DFT results

compound, symmetry, case, experiment, theory, remark, calculated band gap [eV]
monoclinic Sc₃AlN₄, "P2/m, no. 10", -, -, PBEsol, doubtful: the gap is so narrow that the bands may be crossed or inverted, 0.13
cubic Y₂AuMg, "Fm-3m, no. 225", ε_biax = -2% in the (111) plane, -, r2SCAN, -, 0.00
tetragonal ZrRuFeSn, "P4/nmm, no. 129", -, -, HSE06, -, 1.09
trigonal MgBe₇S₅Se₃, "P3m1, no. 156", -, -, DD-r2SCANH, -, 4.01
α-MoO₃, -, +1.6% biaxial (100) strain at constant perpendicular cell length, unstrained MoO3 (Pnma): band gap = 2.9 eV (direct), r2SCAN+rVV10, -, 2.44
monoclinic AuAgBr₅, "C2/m, no. 12", +1.6% biaxial (100) strain at constant perpendicular cell length, -, r2SCAN+D3(BJ), -, 0.00
tetragonal Al₂PSb, "I-42d, no. 122", [100] axis strained uniaxially by -2.4%, -, M06-2X, -, 3.66
tetragonal Ta₂Ir₅RuGe₄, "I4/mmm, no. 139", -, -, vdW-DF2, -, 0.00
orthorhombic CuAlTe₂, "Fdd2, no. 43", -, "CuAlTe2 (I-42d): band gap = 2.18 eV (single crystal, 80 K, absorption edge from transmission and reflection)", GW (G₀W₀@r2SCAN), -, 2.10
BaHgZn2, R3m, on the lattice of BaMgZn2, -, HSE06, -, 0.00
monoclinic La₂Pd₃PtAgGa₃, "Cm, no. 8", -3% biaxial (001) strain at constant perpendicular cell length, -, PBEsol, -, 0.00
monoclinic PdPtSn₂S₆, "Cm, no. 8", -, -, r2SCAN+rVV10, -, 1.12
hexagonal Hf₃Ti₃GeSi₂, "P-62m, no. 189", -, -, HSE06, -, 0.00
Fe3Pt2Ni, C2/m, at 6 GPa, -, HSE12s, -, 0.00
rhombohedral CdHgS₂, "R3m, no. 160", ε_biax = +1.5% in the (10-10) plane, -, LDA (VWN), -, 0.00
rhombohedral Y₃Cd₂Al₇, "R-3m, no. 166", -, -, LDA, -, 0.00
cubic SrSiS₃, "Pm-3m, no. 221", -, -, HSE06, -, 0.00
trigonal Ge₄SiC, "P3m1, no. 156", 15 GPa, -, HSE06, -, 0.00
hexagonal Mn₅Ni, "P-62m, no. 189", -, -, vdW-DF-cx, -, 0.00
triclinic C₇H₇NO₃Se, "P-1, no. 2", -, -, LDA, -, 1.52
orthorhombic V₅Rh₆Ni, "Immm, no. 71", [100] axis strained uniaxially by -3%, -, HSE06, -, 0.00
trigonal Cd₆S₅Se, "P31m, no. 157", -, -, HSE06, -, 2.07
tetragonal Al₂CS, "P-4m2, no. 115", -, -, HSE06, -, 1.18
orthorhombic AgRu₂Al₃In, "Amm2, no. 38", +3.6% biaxial (001) strain at constant perpendicular cell length, -, HSE06, -, 0.00
87R-SiC, -, -, "SiC (6H, P63mc): band gap = 2.9 eV", GFN1-xTB (tight binding), -, 2.26
rhombohedral Sn₃GeSe₄, "R3m, no. 160", "uniaxial strain ∥ [0001]: +1%, transverse dimensions constant", -, PBEsol, -, 0.00
hexagonal TiZnSn, "P6₃/mmc, no. 194", in the TiZnAl lattice, -, LDA, -, 0.00
CdI2-type HfTe₂, -, "+2.4% shear, axes [11-20] and [0001]", -, HSE06+D3(BJ), -, 0.00
monoclinic Ga₂AlPSe₃, "Cm, no. 8", -, -, GW (G₀W₀@r2SCAN), -, 1.91
rhombohedral Mg₂Hg₂ZnTe₅, "R3m, no. 160", "ordering with R3m symmetry, 12% of pairs unlike", -, r2SCANh, -, 0.98
tetragonal AuAg₄, "I4/mmm, no. 139", -, -, vdW-DF-C09, -, 0.00
B-type Y₂O₃, -, +4.5% biaxial (010) strain at constant perpendicular cell length, unstrained Y2O3 (Ia-3): band gap = 5.5 eV, evGW0@PBEsol, -, 5.58